First-principles data

formula  symmetry  system  theory  remark  result  measured
ZnTe:Li ([Li] = 10^15 cm⁻³, growth temperature 800 °C, anion share 1)  -  -  Ours   (r²SCAN)  -  log10 of the hole concentration in cm⁻³ 19.04; base-10 logarithm of the compensating charge per cubic centimeter 13.13; supersaturation in energy terms -1.42 eV  -
B-doped GeSi (50% Si, [B] = 10^19.2 cm⁻³) grown at 900 °C  -  -  VASP (PBEsol with hybrid band edges)  in holes, at the solubility limit  common logarithm of the doping limit per cubic centimetre 19.31  -
CrB-type LuGa  -  -  PBE  -  formation energy from the elements -0.59 eV/atom  -
HO–Si–Si(O)–NH2 dimers at +1% strain  -  -  Quantum ESPRESSO (PBE, equivalent core)  -  O(1s) core-electron binding energy shift -0.08 eV; left-atom Si 2p BE shift 0.79 eV; Si 2p CLS (right atom) 1.03 eV  -
Ba3OTe  Pnma, #62  -  r²SCAN+rVV10  -  atomic volume 33.4 Å3/atom  -
Mn4Fe5Ga2Ge3  Cmmm  (010) surface  RPBE  -  adsorption energy of atomic nitrogen at the GGA-RPBE level -0.23 eV; adsorption energy of atomic oxygen at the GGA-RPBE level 0.04 eV; DFT-RPBE ΔΔE_ads(N − O) -0.27 eV  -
fcc La  Fm-3m  (100) surface  PBE  -  surface energy 0.71 J m⁻²  -
β-TaRu  -  (111) surface  PBE  -  surface energy 2.12 J m⁻²  -
WCo3  Pm-3m, #221  -  PBE  -  formation energy from the elements -0.05 eV/atom  -
Ba4Ca2Al9  R3m, #160  -  r2SCAN  -  formation energy from the elements -0.27 eV/atom  -
U2OsAl3  P63/mmc, #194  -  r2SCAN  -  formation energy from the elements -0.40 eV/atom  -
Si:Al (N_Al = 10^18.5 cm⁻³, T_growth = 1200 °C)  -  -  VASP (PBEsol)  -  log10 of the hole concentration in cm⁻³ 18.50; acceptor level EA 0.0310 eV; supersaturation in energy terms -0.360 eV  -
Hg2Br2ClF  Cm, #8  (001) surface  r²SCAN+rVV10  -  electron affinity χ at the slab's level of theory 5.08 eV; ionisation energy IE at the slab's level of DFT 7.33 eV  -
K2NaSb  P63/mmc  -  r2SCAN  -  net magnetization 0.00 μ_B/atom  -
threefold F beside Sn and Sc in polar HfO2 at Δμ(O) = −2 eV  -  -  VASP (PBEsol, Makov-Payne)  -  first-electron thermal trap depth below the CBM 1.17 eV; relaxation energy of the first added electron 1.13 eV; E_opt of the first trapped electron 2.30 eV; binding energy (BE) 0.261 eV  -
SnSe:Na ([Na] = 10^17.4 cm⁻³, growth temperature 610 °C, anion share 1)  -  -  Ours   (r²SCAN)  -  log10 of the hole concentration in cm⁻³ 20.24; base-10 logarithm of the compensating charge per cubic centimeter 14.77; supersaturation in energy terms -0.657 eV  -
LiO  Fm-3m  (100) surface  PBE  -  surface energy 0.40 J m⁻²  -
CaLuPt2  Fm-3m, #225  (331) surface  r2SCAN  -  surface energy 1.08 J m⁻²  -
NaCl-type TlI  -  -  HSE06  -  theoretical direct band gap 2.75 eV; bandgap calculated with spin–orbit coupling (SOC) 2.37 eV  TlI (Cmcm): band gap = 2.8 eV
ThSi  Cmcm, #63  (111) surface  PBE  -  E_vac − EF 3.41 eV  -
AlSe  R3m, #160  -  r²SCAN+rVV10  -  net magnetization 0.00 μ_B/atom  -
KLuSnO4  Pnma  interstitial H  the study of a defect (r²SCAN+rVV10, against HSE06's band edges)  -  defect formation energy (DFE) with EF at the center of the band gap, under defect-favoring growth conditions -0.18 eV; formation energy of interstitial H⁺ with the Fermi level at the valence band maximum (H2 gas reference) -2.01 eV  -
rocksalt ThP  -  -  r²SCAN+rVV10  -  net magnetization 0.00 μ_B/atom  -
EuNiIn2  Cmcm  -  r2SCAN  -  atomic volume 22.1 Å3/atom  volume = 22.41 Å³/atom (diffraction)
Hf2ReAl  Fm-3m, #225  (210) surface  r²SCAN+rVV10  -  E_vac − EF 4.01 eV  -
BaTiO3  Pbcm  no spin  r²SCAN+rVV10  -  atomic volume 15.6 Å3/atom  BaTiO3 (R3m): volume = 12.83 Å³/atom (diffraction)
Ga4Zr3Sn4O20  C2/m, #12  -  r2SCAN  -  formation energy from the elements -2.44 eV/atom  -
RbLi2Sb  Fm-3m  (111) surface  r²SCAN+rVV10  -  surface energy 0.30 J m⁻²  -
Ge9As  P3m1, #156  (0001) surface  r²SCAN+rVV10  -  surface energy 0.48 J m⁻²  -
PtPb  P6/mmm, #191  -  PBE  -  formation energy from the elements -0.05 eV/atom  PtPb (P63/mmc): formation enthalpy = -69 kJ/mol (give or take 0.034, by direct synthesis calorimetry)
Pa3O4N2Cl  R-3m, #166  -  PBE  -  atomic volume 14.9 Å3/atom  -
Re2Os2Pt  Cmcm  (001) surface  PET-MAD, on a structure that it relaxed and DFT didn't  -  H adsorption energy from a machine-learned potential (structure relaxed with the same potential) -0.62 eV; N adsorption energy from a machine-learned potential (structure relaxed with the same potential) -1.13 eV; E_ads(H) − E_ads(N) (MLIP relaxation and energies) 0.51 eV  -